DFT results

r2SCAN run on fct iron platinum, biaxially strained by +1.6% in the (001) plane finished: density of states within about 0.4 eV of the Fermi energy = 0.633 states/eV per atom, DOS spin polarization near E_F = -59.70 %, maximum atom-resolved spin moment = 3.286 μ_B; vs measured: FePt (P4/mmm): ordered moment = 2.8 μB (for Fe, by neutron diffraction, on a bulk sample)
r2SCAN+D3(BJ) run on cubic Li3Mg5 intermetallic (Im-3m) finished: density of states within about 0.4 eV of the Fermi energy = 0.314 states/eV per atom, ΔH_mix from the Im-3m end members Li and Mg = -61.47 meV/atom